Calculations on Sr on the Ba site in BaCoSO in P2_1/m (1 of 8 replaced) with HSE06 yield a theoretical largest spacing between adjacent energy levels near the Fermi level of 3.196 eV, a theoretical ε(lowest unoccupied) − ε(highest occupied) of 3.196 eV, a net spin magnetisation per cell of 0.000 Bohr magnetons and a largest single-site spin moment (m_max) of 2.473 Bohr magnetons. Experiment gives undoped BaCoSO (Cmcm) a band gap of 1.3 eV (single crystal, 295 K, optical conductivity from reflectance).

Calculations on Al on the Pb site (site 3 of 3) in Pb3Bi2S6 in C2/m (with 16.7% aluminum) with r2SCAN yield a lattice constant a of 14.02 Å, a unit-cell parameter b of 3.925 Å, a unit-cell parameter c of 20.51 Å, an average bond length at the dopant site (6 nearest neighbors) of 2.506 Å and an atomic volume change ΔΩ/Ω_0 of -4.124 %.

With PBEsol, we obtain for an In2SnSe(110) slab in I-42d (9.0 Å thick) a surface formation energy of 0.4 J m-2.

With r2SCAN+SOC, we obtain for a NbW3Mo(010) slab in Fmm2 (9.0 Å thick) a vacuum work function of 4.7 eV.

With r2SCAN-L, we obtain for YSc2Sb3 in I4/mmm a N(E) within ~0.2 eV of E_F of 0.137 states/eV per atom.

Calculations on Zn substituting for Ta in B-Ta2O5 in C2/c (1 in 12) with SevenNet-0+D3(BJ) (machine-learned potential) yield a ΔE_sub of 10.6 eV.

Calculations on a BeCN2(110) slab in I-42d (13.6 Å thick) with HSE06 yield a theoretical VBM–CBM gap of 5.7 eV.

With PET-OMat-S (machine-learned potential), we obtain for a neutral Ir vacancy in SrIrRh2Ga4 in R-3m (32-atom cell, from the pure elements) a formation energy E_f of 0.6 eV.

Calculations on In on the Bi site (site 4 of 4) in Bi8Te3 in C2/m (1 of 24 replaced) with HSE06 (remark: doubtful: it includes the strain energy of another functional's geometry) yield a ΔE_sub of 0.5 eV.

With OFR2, we obtain for SrMgLaIn in F-43m (remark: doubtful: it includes the strain energy of another functional's geometry) a ΔE_f of -0.3 eV per atom.

Calculations on a neutral Pd-on-Pt antisite in RhPt3Pd3 in R-3 (calculated in a cell of 28 atoms) with r2SCAN yield a N(E) within ~0.4 eV of E_F of 1.562 states/eV per atom.

Calculations on Ba4CuAgAu8Sb6 in I-42m with MS-B86bl (remark: doubtful: it includes the strain energy of another functional's geometry) yield a ΔE_f of -0.6 eV per atom.

Calculations on Co4Pt4NiRh5 in Pm with r2SCAN yield a theoretical VBM–CBM gap of 0.0 eV.

With PBEsol, we obtain for a neutral Pt-on-Cu antisite in Pt2CuAl in I4/mmm (calculated in a cell of 32 atoms) a N(E) within ~0.4 eV of E_F of 0.286 states/eV per atom.

Calculations on Ti4Pt2SiGe3 in Amm2 with PET-MAD-S 1.6 (machine-learned potential) yield a transverse elastic wave velocity in the polycrystal of 2.822 km s⁻¹ and a Debye temperature (elastic) of 375.1 K.

With HSE06, we obtain for TaCoGe in F-43m a theoretical largest spacing between adjacent energy levels near the Fermi level of 1.776 eV and a theoretical ε(lowest unoccupied) − ε(highest occupied) of 1.776 eV.

With HSE06+D3(BJ), we obtain for InGaTe3 in Cmc2_1 a theoretical VBM–CBM gap of 1.1 eV.

With r2SCAN+rVV10, we obtain for Sc on the Zr site (site 2 of 2) in Lu4Zr3O12 in P-1 (1 of 6 replaced) (remark: doubtful: it includes the strain energy of another functional's geometry) a ΔE_sub of 2.7 eV.

With r2SCAN, we obtain for the (110) surface of Ag2ClBr in I-42d (10.6 Å film) a theoretical VBM–CBM gap of 1.9 eV.

With HISS, we obtain for a tantalum diboride(110) slab in I4_1/amd (11.2 Å thick) a N(E) within ~0.2 eV of E_F of 0.189 states/eV per atom.

Calculations on the (001) surface of Sc3Te4 in C2/m (12.6 Å film) with r2SCAN yield a N(E) within ~0.2 eV of E_F of 0.523 states/eV per atom.

With r2SCANh, we obtain for Cu3AgCd2I8 in C2 a theoretical VBM–CBM gap of 2.5 eV.

With r2SCAN, we obtain for a neutral vanadium vacancy (next to 6 N) in Ti3V2CN4 in I4mm (calculated in a cell of 50 atoms) a N(E) within ~0.4 eV of E_F of 0.459 states/eV per atom.

With PBEsol, we obtain for a (100) film of BaCuGe3 (about 9 Å thick (on the ordered crystal's own axes), with Au for the outermost Cu) (remark: doubtful) a N(E) within ~0.2 eV of E_F of 0.285 states/eV per atom.

Calculations on a neutral O interstitial in SnGeSi12 in R3m (56-atom cell) with HSE06 yield a theoretical largest spacing between adjacent energy levels near the Fermi level of 0.405 eV and a theoretical ε(lowest unoccupied) − ε(highest occupied) of 0.405 eV.

Calculations on a beta-iron monoboride(001) slab (7.9 Å thick) with BLYP yield a N(E) within ~0.2 eV of E_F of 0.687 states/eV per atom, a spin polarisation in the vicinity of the Fermi level of -44.12 % and a largest single-site spin moment (m_max) of 1.811 Bohr magnetons.

Calculations on a WMoC(100) slab in Pca2_1 (12.1 Å thick) with r2SCAN yield a N(E) within ~0.2 eV of E_F of 0.551 states/eV per atom.

Calculations on As on the N site (site 2 of 4) in Sc5InN6 in Pmmm (1 of 12 replaced) with AM05 yield a theoretical largest spacing between adjacent energy levels near the Fermi level of 0.412 eV and a theoretical ε(lowest unoccupied) − ε(highest occupied) of 0.412 eV.

Calculations on a Cs4KH5(11-20) slab in R-3m (8.6 Å thick) with N12-SX yield a theoretical direct band gap of 2.631 eV.

With r2SCAN, we obtain for a (010)-cut slab of AgCo2NiF8 (roughly 10 angstroms thick, using the ordered phase's crystallographic axes) (remark: not the ground state) a vacuum work function of 6.5 eV.

Calculations on N substituting for O (site 5 of 7) in SrV2P4O14 in P-1 (1 in 28) with r2SCAN yield a lattice constant a of 4.827 Å, a unit-cell parameter b of 7.127 Å, a unit-cell parameter c of 7.863 Å, an average distance from the dopant site to its nearest neighbor of 1.594 Å and an atomic volume change ΔΩ/Ω_0 of 0.075 %.

Calculations on an InGaAl2N4(010) slab in C2/m (4.5 Å thick) with r2SCAN+D4 yield a theoretical VBM–CBM gap of 0.0 eV.